Calculations on TiNbN2 [P4/mmm] with r²SCAN yield an atomic volume of 10.2 Å3/atom.

Calculations on CuAu-ordered In0.5Ga0.5Sb (+2% (001) biaxial strain) with r²SCAN yield an atomic volume of 32.6 Å3/atom.

With GGA-PBEsol, we obtain for Li3Co2VO6 [C2/m] ([010] axis strained uniaxially by -3%) an atomic volume of 8.0 Å3/atom.

Calculations on ordered Cd0.5Zn0.5O [P3m1] (-1.5% (0001) biaxial strain) with PET-OMat-S+D3(BJ) (machine-learned potential) yield an atomic volume of 14.0 Å3/atom.

With GGA-PBE, we obtain for Zn5Sn [R32] an atomic volume of 18.7 Å3/atom.

Experiment gives Fe (Im-3m) a volume of 11.84 Å³/atom (diffraction). Calculations on bcc Fe [Im-3m] with DFT-LDA yield an atomic volume of 10.5 Å3/atom.

As measured, NiFe (P4/mmm) has a volume of 11.49 Å³/atom (diffraction). Calculations on L10 NiFe [P4/mmm] with EAM (force field) yield an atomic volume of 11.3 Å3/atom.

With GGA-PBEsol, we obtain for LaFeSi [P4/nmm] (at 15 GPa) an atomic volume of 16.5 Å3/atom.